Computed values

Crystal; Symmetry; Functional; Remark; B_0 [GPa]; expt.
BaHfAs2O8; P-3; GGA-PBEsol; -; 33; -
zinc blende magnesium selenide; -; GGA-PBEsol; -; 48; MgSe (Fm-3m): bulk modulus = 62.8 GPa (powder, energy-dispersive X-ray diffraction under pressure)
FeCd₂Ag; #123; r²SCAN; -; 92; -
YAu2; I4/mmm; DFT-LDA; -; 128; -
NbPt₄; #87; HSE; -; 272; -
Ge₂Si₃C₂; #160; MACE-MPA-0 (machine-learned potential); -; 117; -
pentacopper silicide; #189; HISS; -; 139; -
CaFI; #129; PET-MAD-S 1.6 (machine-learned potential); -; 21; -
La₂PtRhP₂; #187; SevenNet-l3i5 (machine-learned potential); -; 113; -
Zr2VB4; Immm; GGA-PBEsol; -; 206; -
TaNb3V2C3; P3m1; PET-MAD-S 1.6 (machine-learned potential); -; 204; -
GaAl₄As₂Bi₃; #119; GGA-PBEsol; -; 51; -
LiCa2AsO; P4/mmm; PBEsol+D3; -; 70; -
LaZnPN; #160; GGA-PBEsol; -; 85; -
InB3Sb2As2; R3m; GGA-PBEsol; -; 86; -
Ga3BP4; P-4m2; GFN1-xTB (tight binding); -; 84; -
Zr₅C₂N₃; #187; GGA-PBEsol; -; 221; -
Y4Zr4Pb3Sb; I4mm; PET-MAD-S 1.6 (machine-learned potential); -; 64; -
ordered NbW₀.₅Mo₀.₅; #225; HSE; -; 246; -
MgZn4S3Te2; Imm2; GGA-PBEsol; -; 61; -
Y₃ScS₆; #8; rVV10; -; 39; -
Li₂MgBr₂Cl₂; #65; GGA-PBEsol; -; 25; -
Zr₃V₂Zn; #123; GGA-PBEsol; "not the ground state; doubtful"; 122; -
In₃BN₄; #215; GGA-PBEsol; -; 173; -